Simulation summary

Task: estimate the r2SCAN result for K4AuCuAsP (Cm).
Answer: V/N 27.6 Å^3/atom

Q: What does MACE-MPA-0 (machine-learned potential) give for orthorhombic Sn5C4O (No. 71) (-3% biaxial strain in the (001) plane)?
A: The V/N is 13.3 Å^3/atom.

Q: What does r²SCAN+rVV10 give for Na3MnCl5 (I4/mcm)?
A: The V/N is 22.9 Å^3/atom.

Q: What does PBEsol give for tetragonal TaRuCoGa (No. 111)?
A: The V/N is 13.6 Å^3/atom.

Task: estimate the r2SCAN result for tetragonal Cd2Zn3Se5 (No. 119) (+2.4% biaxial strain in the (001) plane).
Answer: V/N 25.5 Å^3/atom

Q: What does LDA give for PbSrNBr (R3m)?
A: The V/N is 22.6 Å^3/atom.

Q: What does optB88-vdW give for orthorhombic Cd3ZnSTeSe2 (No. 38)?
A: The V/N is 29.0 Å^3/atom.

Q: What does PBEsol give for orthorhombic HfTi2C4 (No. 71)?
A: The V/N is 9.3 Å^3/atom.

Task: estimate the HSE06 result for triclinic CdGaAlSe3Te (No. 1).
Answer: V/N 27.9 Å^3/atom

Q: What does r²SCAN+SOC give for hexagonal YOs3B2 (No. 191)?
A: The V/N is 13.3 Å^3/atom.

Q: What does r2SCAN give for HfPdAg (I4mm) (+1% uniaxial strain along [110])?
A: The V/N is 17.6 Å^3/atom.

Task: estimate the PBEsol result for orthorhombic InAl3P4 (No. 38) (-1% biaxial strain in the (100) plane).
Answer: V/N 21.3 Å^3/atom

Task: estimate the PET-OMat-S (machine-learned potential) result for orthorhombic B4N3P (No. 38).
Answer: V/N 7.4 Å^3/atom

Task: estimate the rVV10 result for monoclinic VMo3S7Se (No. 8).
Answer: V/N 18.6 Å^3/atom

Q: What does r²SCAN+SOC give for trigonal HfNbInC (No. 164)?
A: The V/N is 16.6 Å^3/atom.

Task: estimate the r2SCAN result for LaMn2SiN (Cmcm) (-1.5% uniaxial strain along [100]).
Answer: V/N 15.9 Å^3/atom

Q: What does PBEsol give for Zr10MoW (P-1)?
A: The V/N is 20.9 Å^3/atom.

Task: estimate the rev-vdW-DF2 result for rhombohedral BiGaSe2Te (No. 160) (at 8 GPa).
Answer: V/N 23.5 Å^3/atom

Task: estimate the SevenNet-l3i5 (machine-learned potential) result for rhombohedral Rh3Ag2 (No. 166).
Answer: V/N 15.7 Å^3/atom

Task: estimate the PBEsol result for CoCu3Al6 (P3m1).
Answer: V/N 14.2 Å^3/atom

Q: What does PBEsol give for Hf3FeIr2 (P4/mmm) (-2.4% biaxial strain in the (001) plane)?
A: The V/N is 16.4 Å^3/atom.

Task: estimate the r2SCAN result for rhombohedral Sc5SeP4 (No. 166).
Answer: V/N 19.1 Å^3/atom

Q: What does rVV10 give for orthorhombic C13H9NSe (No. 19) (at 1 GPa)?
A: The V/N is 9.9 Å^3/atom.
As measured, C13H9NSe (P212121) at ambient pressure has a volume of 10.91 Å³/atom (163 K, diffraction).

Task: estimate the r²SCAN+rVV10 result for triclinic C12H4I4O2S4 (No. 2) (+1% biaxial strain in the (100) plane).
Answer: V/N 16.8 Å^3/atom
Experimentally, unstrained C12H4I4O2S4 (P-1) has a volume of 17.76 Å³/atom (300 K, diffraction).